Computed values

compound; symmetry; case; method; result; expt.
MgNaAs; No. 129; -; an independent-particle absorption spectrum (r2SCAN+rVV10, shifted to HSE06's gap); "Δn at 589 nm 0.090; index of refraction n for 589 nm light 3.06; theoretical absorption onset relative to the band gap 0.04 eV"; -
B2 GaNi; No. 221; compare: structure; RPBE; "volume calculated with the RPBE functional 12.77 Å³ per atom; energy of formation E_f at the RPBE level -0.332 eV per atom"; volume 12.09 Å³/atom (diffraction), formation enthalpy -89.7 kJ/mol, or -0.465 eV per atom (give or take 0.02, by high-temperature direct synthesis calorimetry)
TaSb; Pnma; -; DFT-r2SCAN; ΔEf -0.11 eV per atom; -
Ga2Pd; No. 225; -; DFT-r2SCAN; "mass per unit volume 7.87 g/cc; atomisation energy per atom 3.70 eV per atom; Fermi-level density of states 0.351 per eV per atom"; -
Ba3ZrO5; Pmm2; -; DFT-HSE06; theoretical smallest direct gap 4.29 eV; -
KTl2; Fd-3m; -; DFT-r2SCAN; Fermi-level density of states 0.599 per eV per atom; -
UO6S; No. 84; -; DFT-r2SCAN; ΔEf -2.33 eV per atom; UO6S (β, P21/c): formation enthalpy -1845.1 kJ/mol (298.15 K, solution calorimetry)
LiAl(SO4)2; C2/m; -; DFT-r2SCAN; magnetic moment 0.00 μ_B/atom; -
VKF6; No. 148; -; DFT-r2SCAN; "mass per unit volume 3.04 g/cc; E_hull (compound itself excluded from the hull) -114 meV/atom; atomisation energy per atom 4.44 eV per atom"; -
BeSr2N2; No. 139; temperature: 300, bands: hse06, carriers: holes, doping: 19; AMSET without the carriers' screening of phonons (r2SCAN's bands fitted to HSE06's, with spin-orbit coupling); "ratio of POP to total scattering rate for holes in the pristine crystal at T = 300 K 94 %; inverse hole lifetime due to polar phonons in the impurity-free crystal at 300 K 96.1 per ps; p-type conductivity at p = 10¹⁹ cm⁻³ and 300 K (AMSET) 20 S/cm; AMSET thermopower at 300 K for 10¹⁹ cm⁻³ hole doping 313 μV K⁻¹"; -
Li4(BH4)Cl3; P31c; -; DFT-HSE06; theoretical smallest direct gap 7.68 eV; -
Al2VO8P; No. 5; -; PBE0; "theoretical smallest direct gap 6.22 eV; mass per unit volume 2.06 g/cc"; -